When gray antimony (Sb) is calculated with DFT (PBEsol), the cell volume per atom is 30 Å3/atom. In the lab, it shows a volume of 30.14 Å³/atom (diffraction).

When a (110)-oriented AgZnZr₄ surface [P4/mmm, #123] (6.9 Å slab) is calculated with MACE-MPA-0 (machine-learned potential), the surface formation energy is 1.5 J m⁻².

We ran r2SCAN+D3(BJ) on a neutral Se-on-Sn antisite defect (next to 6 S) in ordered HfSnS₃.₅Se₀.₅ [Pm, #6] (24-atom simulation cell, with respect to the elemental phases) and found that its formation energy E_f is 2.4 eV.

When a neutral vacancy on the In sublattice (site 1 of 5) in AlIn₅NP₅ [Cm, #8] (24-atom simulation cell, with respect to the elemental phases) is calculated with DFT (LDA) (remark: doubtful: it includes the strain energy of another functional's geometry), the formation energy E_f is 4.4 eV.

When ordered Hf₀.₇₅Zr₀.₂₅Se₁.₂₅Te₀.₇₅ [Cm, #8] is calculated with PET-MAD-S 1.6+D3(BJ) (machine-learned potential), the Hill-averaged shear modulus G_H is 21.21 GPa, the Young's modulus E in the Hill approximation is 51.41 GPa and the Poisson's ratio (Voigt–Reuss–Hill average) is 0.212.

We ran hybrid DFT (HSE06) on the (11-20) surface of Zr4RuAlC2 [P-6m2] (8.1 Å film) and found that its calculated E_gap is 0.0 eV.

When Cl substituting for S in MgAg2SnS4 [P-42m] (1 in 16) is calculated with mBEEF, the net spin magnetization integrated over the cell is 1 μB and the maximum spin magnetic moment on a single atom is 0.294 μB.

When a C substitutional on N in Ca₄NSn₂ [I4₁/amd, #141] (1 out of 4) is calculated with DFT (r2SCAN), the DOS near E_F (about ±0.4 eV) is 0.436 states/eV per atom.

We ran DFT (r2SCAN) on ordered Mg₀.₅Cd₁.₅SnO₄ [Pm, #6] and found that its average electron effective mass is 0.22 m_e.

When a (101̄1)-oriented AuCa₄Pd₂ surface [R3̄m, #166] (12.7 Å slab) is calculated with DFT (r2SCAN), the work function φ is 2.7 eV.

We ran MACE-MPA-0 (machine-learned potential) on ordered Mg₁.₅Zn₄.₅Al [Immm, #71] and found that its Hill-averaged shear modulus G_H is 12.34 GPa, its Young's modulus E in the Hill approximation is 34.52 GPa, its Poisson's ratio (Voigt–Reuss–Hill average) is 0.398, its polycrystalline longitudinal elastic wave velocity v_l is 3.824 km/s, its polycrystalline transverse sound velocity is 1.572 km/s and its elastic Debye temperature θ_D is 206.1 K.

We ran DFT (r2SCAN) on GaH₆KNa₂ [Fm3̄m, #225] and found that its E_f is 0.0 eV per atom.